La3Bi6SbAs2 (C2/m), +1% biaxial strain in the (010) plane; HISS+SOC; electronic DOS in a window of about ±0.4 eV centered on the Fermi energy 0.508 states/eV per atom
In5B2PSb6 (R3m); DFT (LDA); electronic DOS in a window of about ±0.4 eV centered on the Fermi energy 0.100 states/eV per atom
Ba2Au (P-3m1); DFT-HSE06; electronic DOS in a window of about ±0.4 eV centered on the Fermi energy 0.746 states/eV per atom
Sn2SiC (P3m1); DFT-HSE06; electronic DOS in a window of about ±0.4 eV centered on the Fermi energy 0.090 states/eV per atom
MnGa4 (Im-3m), at 4 GPa; DFT-r2SCAN; electronic DOS in a window of about ±0.4 eV centered on the Fermi energy 0.238 states/eV per atom; maximum zone-centre phonon frequency ω_max of the modelled cell 364.4 cm-1; maximum local spin moment 1.786 μB; vs measured: MnGa4 (Im-3m): ordered moment 0.8 μB (for Mn, at 1.5 K, by neutron powder diffraction, on a polycrystal)
Fe3O4 (Fd-3m); DFT-r2SCAN; electronic DOS in a window of about ±0.4 eV centered on the Fermi energy 0.477 states/eV per atom; spin polarization near the Fermi level -99.90 %; maximum local spin moment 3.962 μB; vs measured: ordered moment 4 μB (powder, for Fe, 298 K, A (tetrahedral) site, room temperature uncertain)
Zr4Ti2AgIn (Pm); DFT-PBEsol; electronic DOS in a window of about ±0.4 eV centered on the Fermi energy 1.055 states/eV per atom; shear modulus (VRH average) 55.09 GPa; E_Hill 142.1 GPa; maximum zone-centre phonon frequency ω_max of the modelled cell 270.7 cm-1; mixing energy relative to Zr6AgIn and Ti6AgIn in the Pm-3 structure 26.95 meV atom⁻¹; ν (Hill average) 0.290
Ni3C (R-3c); DFT (LDA); electronic DOS in a window of about ±0.4 eV centered on the Fermi energy 0.618 states/eV per atom
YZn2Ga2 (Fmmm); DFT (LDA); electronic DOS in a window of about ±0.4 eV centered on the Fermi energy 0.244 states/eV per atom
Sn4S5Te3 (P3m1); BEEF-vdW (remark: doubtful: it relaxed to a cell whose proportions differ from the given one's by over 8%); electronic DOS in a window of about ±0.4 eV centered on the Fermi energy 0.340 states/eV per atom
SrYGa4 (F-43m); DFT-r2SCAN; electronic DOS in a window of about ±0.4 eV centered on the Fermi energy 0.450 states/eV per atom; maximum zone-centre phonon frequency ω_max of the modelled cell 210.0 cm-1
CuPS (Pnma); OFR2; electronic DOS in a window of about ±0.4 eV centered on the Fermi energy 0.095 states/eV per atom